Calculated properties

According to PBEsol, antifluorite Rb<sub>2</sub>S (Fm-3m) (+2.25% uniaxial strain along [001]) has a longitudinal wave speed c<sub>L</sub> in a polycrystal of 3.067 km s⁻¹, a S-wave velocity of the polycrystalline material of 1.637 km s⁻¹ and a Debye temperature from elastic wave velocities of 162.5 K.
Measurements on LiF (Fm-3m) at ambient pressure find a longitudinal speed of sound of 7.16 km/s and a Debye temperature of 740 K (0 K, calorimetric, low-temperature heat capacity). Measurements on LiF (rock salt, Fm-3m) at ambient pressure find a transverse speed of sound of 4.308 km/s (298 K, adiabatic, Hill average from single-crystal constants, ultrasonic pulse). At the PET-OMAD-S (machine-learned potential) level, LiF (at 15 GPa) shows a longitudinal wave speed c<sub>L</sub> in a polycrystal of 8.574 km s⁻¹, a S-wave velocity of the polycrystalline material of 5.061 km s⁻¹ and a Debye temperature from elastic wave velocities of 877.5 K.
According to MACE-MPA-0 (machine-learned potential), WRuSi (F-43m) has a longitudinal wave speed c<sub>L</sub> in a polycrystal of 6.003 km s⁻¹, a S-wave velocity of the polycrystalline material of 2.757 km s⁻¹ and a Debye temperature from elastic wave velocities of 361.8 K.
According to PET-OMAD-S (machine-learned potential), half-Heusler LuPtSb (F-43m) has a longitudinal wave speed c<sub>L</sub> in a polycrystal of 3.706 km s⁻¹, a S-wave velocity of the polycrystalline material of 2.003 km s⁻¹ and a Debye temperature from elastic wave velocities of 235.9 K.
In experiments on unstrained ZnO (P63mc), the longitudinal speed of sound is 6.4 km/s (300 K) and the Debye temperature is 415 K. In experiments on unstrained ZnO (wurtzite, P63mc), the transverse speed of sound is 2.945 km/s. According to PBEsol, ZnO (F-43m) (-1.5% uniaxial strain along [111]) has a longitudinal wave speed c<sub>L</sub> in a polycrystal of 5.906 km s⁻¹, a S-wave velocity of the polycrystalline material of 2.573 km s⁻¹ and a Debye temperature from elastic wave velocities of 380.9 K.
At the r2SCAN level, ZrTiN (Pmn2<sub>1</sub>) shows a longitudinal wave speed c<sub>L</sub> in a polycrystal of 7.431 km s⁻¹, a S-wave velocity of the polycrystalline material of 4.128 km s⁻¹ and a Debye temperature from elastic wave velocities of 565.2 K.
As measured, unstrained PbTiO3 (P4mm) has a Debye temperature of 337 K (polycrystal, calorimetric, specific heat). According to PBEsol, macedonite (PbTiO<sub>3</sub>) (+1% biaxial strain in the (001) plane) has a longitudinal wave speed c<sub>L</sub> in a polycrystal of 4.377 km s⁻¹, a S-wave velocity of the polycrystalline material of 2.485 km s⁻¹ and a Debye temperature from elastic wave velocities of 353.6 K.
At the PBEsol level, Pd<sub>3</sub>Rh (Pm-3m) shows a longitudinal wave speed c<sub>L</sub> in a polycrystal of 5.185 km s⁻¹, a S-wave velocity of the polycrystalline material of 2.526 km s⁻¹ and a Debye temperature from elastic wave velocities of 348.5 K.
According to PET-OMAD-S (machine-learned potential), Be<sub>5</sub>Co (F-43m) has a longitudinal wave speed c<sub>L</sub> in a polycrystal of 9.091 km s⁻¹, a S-wave velocity of the polycrystalline material of 5.657 km s⁻¹ and a Debye temperature from elastic wave velocities of 931.3 K.
At the PBEsol level, SrCaPd<sub>4</sub>P<sub>4</sub> (Cmmm) shows a longitudinal wave speed c<sub>L</sub> in a polycrystal of 5.401 km s⁻¹, a S-wave velocity of the polycrystalline material of 2.858 km s⁻¹ and a Debye temperature from elastic wave velocities of 371.8 K.
According to PBEsol, cubic antiperovskite Sr<sub>3</sub>NSb (+2.4% biaxial strain in the (111) plane) has a longitudinal wave speed c<sub>L</sub> in a polycrystal of 4.457 km s⁻¹, a S-wave velocity of the polycrystalline material of 2.839 km s⁻¹ and a Debye temperature from elastic wave velocities of 306.0 K.
At the PET-OMAD-S (machine-learned potential) level, MgNiAs (F-43m) shows a longitudinal wave speed c<sub>L</sub> in a polycrystal of 5.400 km s⁻¹, a S-wave velocity of the polycrystalline material of 2.778 km s⁻¹ and a Debye temperature from elastic wave velocities of 370.2 K.
When BaF2 (Fm-3m) is measured, the longitudinal speed of sound is 4.35 km/s (fluorite, polycrystal), the transverse speed of sound is 2.284 km/s (fluorite, 298 K, Hill average, pulse superposition) and the Debye temperature is 280.8 K (fluorite, 298 K, from elastic constants, from room-temperature elastic constants). According to LDA, cubic BaF2 (Fm-3m) has a longitudinal wave speed c<sub>L</sub> in a polycrystal of 4.559 km s⁻¹, a S-wave velocity of the polycrystalline material of 2.283 km s⁻¹ and a Debye temperature from elastic wave velocities of 287.4 K.
According to PBEsol, Y<sub>3</sub>MgTl<sub>2</sub> (P-3m1) has a longitudinal wave speed c<sub>L</sub> in a polycrystal of 3.651 km s⁻¹, a S-wave velocity of the polycrystalline material of 1.985 km s⁻¹ and a Debye temperature from elastic wave velocities of 222.9 K.
At the PBEsol level, L12 PtAu<sub>3</sub> shows a longitudinal wave speed c<sub>L</sub> in a polycrystal of 3.438 km s⁻¹, a S-wave velocity of the polycrystalline material of 1.137 km s⁻¹ and a Debye temperature from elastic wave velocities of 151.4 K.
According to PBEsol, Na<sub>2</sub>LiY<sub>3</sub>S<sub>6</sub> (C2/m) has a longitudinal wave speed c<sub>L</sub> in a polycrystal of 5.253 km s⁻¹, a S-wave velocity of the polycrystalline material of 3.094 km s⁻¹ and a Debye temperature from elastic wave velocities of 368.1 K.
At the PBEsol level, Mg<sub>6</sub>SbAs<sub>3</sub> (Cm) shows a longitudinal wave speed c<sub>L</sub> in a polycrystal of 4.715 km s⁻¹, a S-wave velocity of the polycrystalline material of 2.417 km s⁻¹ and a Debye temperature from elastic wave velocities of 286.8 K.
At the PBEsol level, antifluorite K<sub>2</sub>Te (-2% biaxial strain in the (001) plane) shows a longitudinal wave speed c<sub>L</sub> in a polycrystal of 3.091 km s⁻¹, a S-wave velocity of the polycrystalline material of 1.621 km s⁻¹ and a Debye temperature from elastic wave velocities of 154.2 K.
In experiments on BaO (Fm-3m), the longitudinal speed of sound is 4.523 km/s (rock salt, 298 K, adiabatic, Hill average of single-crystal constants, ultrasonic pulse), the transverse speed of sound is 2.43 km/s (rock salt, polycrystal) and the Debye temperature is 291 K (NaCl type, from elastic constants). According to PET-OMAD-S (machine-learned potential), B1 BaO has a longitudinal wave speed c<sub>L</sub> in a polycrystal of 4.503 km s⁻¹, a S-wave velocity of the polycrystalline material of 2.502 km s⁻¹ and a Debye temperature from elastic wave velocities of 301.1 K.
According to PBEsol, SrAlGeH (P3m1) (+2% biaxial strain in the (0001) plane) has a longitudinal wave speed c<sub>L</sub> in a polycrystal of 4.906 km s⁻¹, a S-wave velocity of the polycrystalline material of 3.121 km s⁻¹ and a Debye temperature from elastic wave velocities of 381.6 K.
At the PBEsol level, RuSe<sub>2</sub> (Pa-3) (at 4.5 GPa) shows a longitudinal wave speed c<sub>L</sub> in a polycrystal of 6.201 km s⁻¹, a S-wave velocity of the polycrystalline material of 3.566 km s⁻¹ and a Debye temperature from elastic wave velocities of 460.1 K.
Measurements on C (cubic, Fd-3m) at ambient pressure find a transverse speed of sound of 12.304 km/s (0 K). Measurements on C (diamond, Fd-3m) at ambient pressure find a longitudinal speed of sound of 18000 m/s (average value) and a Debye temperature of 2230 K (low-temperature value). According to PET-OMAD-S (machine-learned potential), diamond (C) (at 8 GPa) has a longitudinal wave speed c<sub>L</sub> in a polycrystal of 17.46 km s⁻¹, a S-wave velocity of the polycrystalline material of 11.57 km s⁻¹ and a Debye temperature from elastic wave velocities of 2134 K.
Experiment gives Mg2Ge (Fm-3m) a Debye temperature of 488 K (calorimetric, specific heat). According to PBEsol, antifluorite Mg<sub>2</sub>Ge (Fm-3m) has a longitudinal wave speed c<sub>L</sub> in a polycrystal of 5.940 km s⁻¹, a S-wave velocity of the polycrystalline material of 3.696 km s⁻¹ and a Debye temperature from elastic wave velocities of 436.7 K.
According to PBEsol, HfTiSi<sub>4</sub> (F222) has a longitudinal wave speed c<sub>L</sub> in a polycrystal of 6.835 km s⁻¹, a S-wave velocity of the polycrystalline material of 4.181 km s⁻¹ and a Debye temperature from elastic wave velocities of 559.6 K.